Simulation summary

* α-germanium telluride: vdW-DF-cx V/N 26.6 Å³ per atom; vs measured: GeTe (Fm-3m): volume = 27.27 Å³/atom (diffraction)